At the linear response in r²SCAN level, alpha-V3S shows an electron-phonon coupling constant λ of 0.62.
According to r2SCAN, Hf2ReMn3 (space group P63/mmc) has an E_form of -0.28 eV atom⁻¹.
According to HSE06, Sb5O7I (space group Pnn2) has a calculated band gap of 3.60 eV. In the lab, Sb5O7I (2MC, P21/c) shows an optical gap of 3.3 eV (single crystal, 298 K, optical absorption edge).
At the r2SCAN level, Fe2NbB4 (space group Immm) shows a shear modulus of 196 GPa and a Young's modulus of 463 GPa.
At the the bands' velocities (r²SCAN, with PBEsol's spin-orbit correction) level, Au3Pd2Y3 (space group P-62m) shows a r2SCAN plasma frequency of 3.73 eV.
At the G0W0 with spin-orbit coupling level, Zn2CaP2 (space group P-3m1) shows a calculated band gap of 1.74 eV.
At the r2SCAN level, AuLa4Te3 (space group Pm-3m) (remark: the magnetic order is undecided) shows a total magnetic moment per atom of 0.17 μB per atom.
At the LDA level, PtSbTe (space group P2_13) (compare: mixture) shows a volume in the local-density approximation of 22.90 Å^3/atom and an E_form calculated within the LDA of -0.421 eV atom⁻¹.
According to r²SCAN+rVV10, Al6NaSb7Te8Cl24(11-2) surface (space group P1) has a surface energy γ of 0.17 J/m2.
According to r²SCAN+rVV10, SnO (space group Pca21) has a bulk modulus of 20 GPa. Measurements on SnO (P4/nmm) find a bulk modulus of 35 GPa (powder, energy-dispersive X-ray diffraction under pressure).
At the r²SCAN+rVV10 level, CdAs2(100) surface (space group I4_122) shows a surface energy γ of 0.69 J/m2.
According to Boltzmann equation in r²SCAN+rVV10, CrPSe3 (space group C2/m) has a Wigner coherence term as a fraction of the total lattice thermal conductivity at 300 K (r2SCAN, Boltzmann transport) of 5.92 % and an average frequency-normalised phonon broadening at 300 K from r2SCAN including dispersion interactions of 1.8 %.